DFT results

Calculations on Mn1 Pt1 Ti1 Zn1 (space group I-4m2) with r2SCAN yield an electronic density of states near the Fermi level (within about 0.4 eV) of 0.551 states/eV per atom and a maximum local spin moment of 3.582 μB.
Calculations on Ag1 Cu2 La8 (space group C2/m) with LDA yield an electronic density of states near the Fermi level (within about 0.4 eV) of 1.184 states/eV per atom.
Calculations on Cr1 Pt9 Sc2 (space group P4/mmm) with vdW-DF2 yield an electronic density of states near the Fermi level (within about 0.4 eV) of 0.835 states/eV per atom, a spin polarisation of the electronic states near the Fermi level of 30.33 % and a maximum local spin moment of 2.658 μB.
With HSE06, we obtain for Ni1 Pd1 Pt2 Zr4 (space group P1) (P1-type order, 67% pairs of dissimilar atoms) an electronic density of states near the Fermi level (within about 0.4 eV) of 0.596 states/eV per atom.
Calculations on VAu2 (space group Cmcm) (-1.5% biaxial strain in the (001) plane) with HSE06 yield an electronic density of states near the Fermi level (within about 0.4 eV) of 0.300 states/eV per atom and a maximum local spin moment of 2.354 μB.
With r2SCAN, we obtain for Co2 Fe1 Si1 (space group Fm-3m) an electronic density of states near the Fermi level (within about 0.4 eV) of 0.331 states/eV per atom, a spin polarisation of the electronic states near the Fermi level of -11.46 % and a maximum local spin moment of 3.054 μB. When Co2 Fe1 Si1 (Fm-3m) is measured, the ordered moment is 2.6 μB (L2_1 full Heusler, for Fe, 300 K, XMCD at L2).
Calculations on Ag4 Co3 Ir1 Te8 (space group R-3m) (-2% (0001) biaxial strain) with r2SCAN+SOC yield an electronic density of states near the Fermi level (within about 0.4 eV) of 0.346 states/eV per atom.
With HSE06, we obtain for Pd1 Pt1 V1 (space group Pmmm) an electronic density of states near the Fermi level (within about 0.4 eV) of 0.564 states/eV per atom.
With SOGGA, we obtain for CoNi7B4 (space group Amm2) an electronic density of states near the Fermi level (within about 0.4 eV) of 0.714 states/eV per atom, a spin polarisation of the electronic states near the Fermi level of -7.54 % and a maximum local spin moment of 0.530 μB.
With BLYP, we obtain for Ir1 Si1 Zr1 (space group Pnma) (at the lattice parameters of NbIrSi) an electronic density of states near the Fermi level (within about 0.4 eV) of 0.527 states/eV per atom.
With PBEsol+SOC, we obtain for Co4 Fe4 Mn1 Pt3 (space group Pmmm) an electronic density of states near the Fermi level (within about 0.4 eV) of 1.030 states/eV per atom, a maximum local spin moment of 3.359 μB and a max. abs. orbital moment on a single atom of 0.086 μB.
Calculations on Au2 Ni1 (space group I4/mmm) with SCAN yield an electronic density of states near the Fermi level (within about 0.4 eV) of 1.123 states/eV per atom.